Comparing methods with experiment: Debye temperature

alpha-ThSi2-type LaSi2 (I41/amd). Calculations give 346 K with r²SCAN and 332.8 K with PBEsol. Experiment gives 252 K (ThSi2 type, polycrystal, calorimetric) and 425 K (ThSi2 type, polycrystal, resistivity, Grüneisen-Bloch fit, 1.2-300 K).

white tin (Sn). Calculations give 208 K with r²SCAN. Experiment gives 195 K (tetragonal, approximate).

CuAlTe2 (I-42d). Calculations give 245.2 K with HSE06, 242.2 K with PBEsol and 222.7 K with PET-OMAD-S (machine-learned potential). Experiment gives 303 K (chalcopyrite).

3C-SiC (F-43m). Calculations give 1189 K with HSE06, 1147 K with PBEsol and 1191 K with PBE0. Experiment gives 1200 K (3C).

PuB2C (R-3m). Calculations give 512 K with r²SCAN. In the lab it is 390 K (ThB2C-type rhombohedral, calorimetric, relaxation calorimetry).

LaFeGe3 (I4mm). Calculations give 332 K with r²SCAN. Experiment gives 298 K (polycrystal, calorimetric, adiabatic heat-pulse calorimetry).

Li3Zn2SbO6 (C2/m). Calculations give 527 K with r²SCAN. Measurements give 515 K (polycrystal, calorimetric, relaxation calorimetry).

BiPdSe (P213). Calculations give 211.5 K with PBEsol, 211 K with r²SCAN and 209 K with PET-OMAD-S (machine-learned potential). In the lab it is 186 K (calorimetric, low-temperature heat capacity).

wurtzite CdS (P63mc). Calculations give 218.4 K with PBE, 221.3 K with LDA and 217.8 K with PBEsol. Measurements give 215 K (from elastic constants, low-temperature limit, T = 0), 219.32 K (wurtzite, from elastic constants), 219 K and 220 K (wurtzite).

strontium-intercalated graphite (SrC6). Calculations give 793 K with r²SCAN. Experiment gives 414 K (calorimetric, T^3 term of normal-state low-temperature heat capacity).

hcp Tb. Calculations give 187 K with r²SCAN. Measurements give 175 K (calorimetric), 173 K (from elastic constants, sound velocity) and 170 K (approximate value).

SrNiSi3 (I4mm). Calculations give 479 K with r²SCAN. In the lab it is 458 K (polycrystal, calorimetric, low-temperature heat capacity).

Cl (Cmce). Calculations give 192 K with r²SCAN+rVV10. In the lab it is 115 K (solid, calorimetric, fit at T near theta/2) and 116 K (solid).

LaB6 (Pm-3m). Calculations give 804.7 K with PBEsol, 793.9 K with PBE and 823 K with r²SCAN. Measurements give 396 K and 491 K (single crystal, overall value for both sublattices, single-crystal X-ray diffraction).

rutile TiO2 (P42/mnm). Calculations give 829.1 K with PBE0, 772.8 K with PBE and 827.7 K with HSE06. In the lab it is 778.1 K (rutile, 298 K, from elastic constants, Hill average of single-crystal elastic constants, resonance) and 758 K (rutile).

rock-salt CsF. Calculations give 160.6 K with revTPSS, 159.8 K with PBE and 168 K with r²SCAN. Experiment gives 245 K (from measurements near half the Debye temperature).